Computed values

| Formula | Space group | System | Functional | Remark | Result | expt. |
|---|---|---|---|---|---|---|
| tetragonal Ba2HfZrO6 | P4/mmm | -2.4% isotropic strain within the (110) plane | GGA-PBEsol | doubtful | static permittivity 55.9 | - |
| monoclinic AgFe11O17 | Cm | - | PBE+U | - | largest spin moment on one atom 4.270 μB | - |
| Mg3ZnTe4 | Cmmm | +1.5% uniaxial strain along [001] | GGA-PBEsol | - | volume 25.5 Å³ per atom | - |
| Ca2BiCl | P3m1 | - | GW (G0W0@PBEsol) | - | theoretical smallest direct gap 1.509 eV | - |
| trigonal Li4CS6O | P31m | - | MACE-MPA-0 (machine-learned potential) | - | energy of formation -0.47 eV per atom | - |
| RuCoAl2 | P4/mmm | -2.4% biaxial strain in the (001) plane | r²SCAN | - | volume 12.0 Å³ per atom | - |
| tetragonal CuSiSb2 | P4/mmm | - | GGA-PBE | - | lowest optical phonon at the zone centre (negative if imaginary) -82.39 cm⁻¹ | - |
| orthorhombic RuIrCu6Al8 | Cmmm | - | GGA-PBE | - | volume 13.5 Å³ per atom | - |
| tetragonal CdGa2GeN4 | I-4 | +1.5% biaxial strain parallel to (001), zero out-of-plane strain | WC | - | hole mass (harmonic mean over directions) 0.269 m_e | - |
| tetragonal NiCuIn4 | I422 | - | PET-OMat-S (machine-learned potential) | - | elastic constant C44 12.10 GPa; Poisson's ratio (Hill average) 0.403; longitudinal speed of sound in a polycrystal 3.291 km/s; transverse speed of sound in a polycrystal 1.330 km/s; elastic Debye temperature 167.1 K | - |
| Ba2HfTiO6 | Fm-3m | - | SevenNet-l3i5 (machine-learned potential) | - | energy of formation -3.23 eV per atom | - |
| FePtGe2 | P21 | +2.4% biaxial strain in the (001) plane, other dimensions held | WC | - | largest spin moment on one atom 1.743 μB | - |
| orthorhombic nickel diantimonide (NiSb2) | Pnnm | -1.5% isotropic strain within the (010) plane | PET-MAD-S 1.6 (machine-learned potential) | - | energy relative to the unstrained cell 4.881 meV/atom; mean in-plane stress, positive in tension -2.491 GPa | - |
| InGaAsSb | Pmm2 | +1.5% biaxial strain in the (001) plane | GGA-PBEsol | - | lowest optical phonon at the zone centre (negative if imaginary) 47.01 cm⁻¹ | - |
| ordered W0.5Mo0.5Se2 | - | ultrathin sheet, ΔL/L0 = +3.6% along the in-plane direction orthogonal to a shortest lattice vector, other dimensions clamped | GFN1-xTB (tight binding) | - | theoretical smallest direct gap 1.416 eV | - |
| tetragonal MnCoPd3Ni3 | P-4m2 | +1% axial strain in the [001] direction | GGA-PBEsol | - | net moment 1.07 μB per atom | - |
| Rh2O3 | R-3c | -0.8% biaxial strain in the (0001) plane | SevenNet-0+D3(BJ) (machine-learned potential) | without LO-TO splitting | top optical phonon 525 cm⁻¹ | - |
| arsenopyrite iron arsenic sulfide | - | -0.75% isotropic strain within the (001) plane | PET-OMAD-S (machine-learned potential) | - | energy relative to the unstrained cell 1.856 meV/atom; mean in-plane stress, positive in tension -2.917 GPa | - |
| hexagonal zinc telluride (ZnTe) | P63/mmc | using the MnTe cell parameters | GGA-PBEsol | - | density of states within about 0.2 eV of the Fermi level 0.282 states/eV per atom; mean Fermi velocity 5.152 10⁵ m/s | - |
| tetragonal MoGaAs | I4mm | +1.6% isotropic strain within the (110) plane | PW91 | - | theoretical band gap 0.00 eV | - |
| orthorhombic ordered Ta0.25Nb0.75N | Pmm2 | - | GGA-PBE | - | mean electron mass 0.48 electron masses | - |
| orthorhombic AlB3Sb4 | Imm2 | - | PBE+D3(BJ) | - | volume 22.8 Å³ per atom | - |
| tetragonal TlInTe2 | I4/mcm | +3% shear strain between [100] and [001] | GGA-PBEsol | - | hole mass (harmonic mean over directions) 0.420 m_e | - |
| sylvanite (AuAgTe4) | - | - | GGA-PBEsol | - | volume 26.8 Å³ per atom | volume = 27.76 Å³/atom (diffraction) |
| monoclinic Ti2IrPtSi4 | Pm | - | GGA-PBE | - | theoretical band gap 0.00 eV | - |
| tetragonal Li2NiH4 | I4/mmm | - | LDA | - | hole mass (harmonic mean over directions) 1.956 m_e | - |
| Al2PAs | R3m | -0.5% uniaxial strain along [1-100] | PET-OMat-S (machine-learned potential) | - | energy relative to the unstrained cell 0.203 meV/atom; uniaxial stress, positive in tension -0.578 GPa | - |
| tetragonal MgCu2 | I4/mmm | -1.5% axial strain in the [100] direction | GGA-PBE | - | density of states within about 0.2 eV of the Fermi level 0.317 states/eV per atom; mean Fermi velocity 10.51 10⁵ m/s; uniaxial stress, positive in tension 0.613 GPa | - |
| W3S4Se2 | - | ultrathin sheet | GGA-PBEsol | doubtful | ionization potential 5.26 eV | - |
| K5F3Cl2 | R-3m | at 3 GPa | MACE-MPA-0 (machine-learned potential) | - | volume 22.1 Å³ per atom | - |
| trigonal Nb3ReS4Se4 | P3m1 | +2% isotropic strain within the (0001) plane | PBE+D3(BJ) | - | theoretical band gap 0.00 eV | - |
| tetragonal NbNi9In2 | P4/mmm | - | GGA-PBE | doubtful | density of states within about 0.4 eV of the Fermi level 0.570 states/eV per atom | - |